DFT results

## zinc-blende aluminum phosphide, biaxially strained by -0.5% in the (001) plane
HSE06 hybrid DFT results
calculated energy gap: 2.3 eV
expt.: unstrained AlP (F-43m): band gap 2.45 eV (300 K, indirect absorption edge)

## tetragonal In₄P₃Sb [I4̄2m, tetragonal]
DFT (PBEsol) results
remark: without LO-TO splitting
top zone-centre optical mode: 317 cm^-1